Computed values

Compound	Space group	System	Method	Remark	Result	expt.
InAlPSb	R3m	-1% biaxial strain in the (0001) plane	SevenNet-l3i5 (machine-learned potential)	without LO-TO splitting	maximum zone-center phonon frequency (no LO-TO splitting) 420 1/cm	-
3R-molybdenum disulfide	-	-	vdW-DF-cx	doubtful: the differences between the cells may be largely numerical noise or rounding	directionally averaged hole effective mass (harmonic mean) 0.693 m0	MoS2 (2H, P63/mmc): hole mass 0.8 m_e (in the basal plane, 20 K, ARPES)
In5GaN6	Pmm2	-	GFN1-xTB (tight binding)	-	volume per atom 16 Å³/atom	-
layered lithium cobalt oxide	-	(11-20) biaxial strain, ε = -1.5%	BLYP	-	average electron effective mass 1.53 m0	-
ordered In0.5Ga0.25Al0.25P	P-4m2	-	PBEsol	-	volume per atom 23 Å³/atom	-
CsCl-type LiHg	Pm-3m	-	PET-OMat-S (machine-learned potential)	without LO-TO splitting	maximum zone-center phonon frequency (no LO-TO splitting) 244 1/cm	-
In3Al2GaSe4Te2	-	atomically thin sheet, +3% uniaxial strain along the shortest lattice vector, other dimensions fixed	PBEsol	-	average distance from each atom to its closest neighbor 2.535 Å; geometric thickness (center to center of the outermost atoms) 5.502 Å; minimum first-shell distance around Ga 2.439 Å; first-shell Ga bond distance (max.) 2.609 Å	-
InScAlN3	P2_1	-	PET-OMat-S+D3(BJ) (machine-learned potential)	-	volume per atom 13 Å³/atom	-
ordered W0.5Mo0.5Te2	P-6m2	(0001) biaxial strain, ε = -1.5%	GLLB-SC	-	directionally averaged hole effective mass (harmonic mean) 0.542 m0	-
ordered Sr0.5Ca0.5Ti0.5Zr0.5O3	F-43m	-	PBE	-	average electron effective mass 0.61 m0	-
NbNi2In	P4/mmm	-	PBEsol	-	cell length a 3.133 Å; lattice constant c 6.022 Å; density 9.132 g cm⁻³; average distance from each atom to its closest neighbor 2.629 Å	-
LaSbN2I2	Pmm2	-	r2SCAN+D4	doubtful: the average over energy may be far from the value at the Fermi level itself, and can even change the other way	electronic DOS in a window of about ±0.2 eV centered on the Fermi energy 0.223 states/eV per atom	-
Mn2SeSO8	Amm2	under biaxial strain of +2% in the (001) plane, other dimensions fixed	r²SCAN	-	average electron effective mass 0.54 m0	-
K3P (potassium phosphide)	P6_3/mmc	-	PET-OMAD-S (machine-learned potential)	-	C44 5.19 GPa; Poisson's ratio ν_H in the Hill approximation 0.301; longitudinal wave velocity of the polycrystalline aggregate 3.561 km/s; transverse sound velocity v_t of the polycrystalline aggregate 1.900 km/s; Debye temperature from elastic wave velocities 194.8 K	-
Li8ZrO6	R-3	-	PBEsol	-	theoretical minimum vertical band gap 5.191 eV	-
NbOI2 (niobium oxide diiodide)	C2	-	PBE+D3(BJ)	-	cell length a 15.15 Å; lattice constant b 3.892 Å; lattice constant c 7.511 Å; density 5.643 g cm⁻³; average distance from each atom to its closest neighbor 2.343 Å; β (conventional cell) 105.5 degrees	a = 15.113, b = 3.939, c = 7.528 Å (single crystal, 296 K, single-crystal X-ray diffraction, on the paper's own axes)
TiNb5N6	P-6m2	-	PET-MAD-S 1.6 (machine-learned potential)	without LO-TO splitting	maximum zone-center phonon frequency (no LO-TO splitting) 674 1/cm	-
Yb2SO	P4/mmm	-	PBEsol	4f levels left out	theoretical minimum vertical band gap 1.899 eV	-
ordered In0.5Ga0.5N	P3m1	-	GFN1-xTB (tight binding)	-	volume per atom 15 Å³/atom	-
Ruddlesden-Popper strontium orthostannate	I4/mmm	(100) biaxial strain, ε = -2.4%	SevenNet-0 (machine-learned potential)	-	lowest optical phonon frequency at Γ (imaginary shown as negative) 74.99 1/cm	-
HfTaN2	R3m	at the lattice parameters of HfZrN2	PBEsol	-	average distance from each atom to its closest neighbor 2.090 Å; average Ta-site bond length (4 nearest neighbors) 2.086 Å	-
SnGe3Se4	Pm	-	rev-vdW-DF2	-	cell length a 4.442 Å; lattice constant b 3.953 Å; lattice constant c 11.12 Å; density 5.549 g cm⁻³; average distance from each atom to its closest neighbor 2.618 Å	-
Mn6CoHgO12	R-3	-	r²SCAN	-	net magnetic moment μ 1.3 μB per atom	-
Pt2NiCd	C2/m	under biaxial strain of +1% in the (010) plane, other dimensions fixed	LDA (VWN)	-	electronic DOS in a window of about ±0.2 eV centered on the Fermi energy 0.979 states/eV per atom; Fermi-surface average of v_F 3.359 10⁵ m/s	-